First-principles data

Crystal  Space group  System  Theory  Remark  Result  observed
VGaF₃  Pm-3m  ε_biax = -2% in the (001) plane  r2SCAN0  -  net magnetic moment μ 0.0 μB/atom  -
MnS₂  P-3m1  -  r2SCAN+rVV10  -  net magnetic moment μ 1.0 μB/atom  -
Ba₅As₂OSe  P4/mmm  -  HSE  -  theoretical density 4.983 g/cc; ⟨dNN⟩ 3.026 Å; cell length a 5.059 Å; cell length c 12.13 Å; mean distance between the arsenic site and the 9 closest atoms 3.573 Å  -
HfSn₂S₅Se  Cm  1.5 GPa  r2SCAN+rVV10  -  cell length a 13.33 Å; length of lattice vector b 3.651 Å; cell length c 8.546 Å; theoretical density 5.383 g/cc; ⟨dNN⟩ 2.556 Å; shortest center-to-vertex distance in the Sn coordination polyhedron 2.547 Å  -
tetragonal TiIr  -  -2.4% strain applied along the [001] axis  GGA-PBEsol  -  volume per atom 15 Å3/atom  unstrained TiIr (P4/mmm): volume 15.21 Å³/atom (diffraction)
KInBr₃  R-3  -  HSE  -  theoretical minimum vertical band gap 2.545 eV  -
HfMoTa₂Si₄  Pmmm  -  HSE  without LO-TO splitting  highest Γ-point phonon frequency 403 cm^-1  -
Mn₂IrCo₂CuAl₂  I222  -  GGA-PBEsol  -  volume per atom 12 Å3/atom  -
Cs₂GeBr₄  I4/mmm  -  HSE  -  volume per atom 40 Å3/atom  -
PdNb₂Te₆  C2/m  -4.5% strain applied along the [010] axis  MS-B86bl  -  DOS near EF (about ±0.2 eV) 0.236 states/eV per atom  -
Pt4Se  P-421c  -  HSE  -  theoretical electronic band gap 0.0 eV  -
Sr2RhAl  R3m  -  PET-OMat-S (machine-learned potential)  -  bulk modulus B 31 GPa  -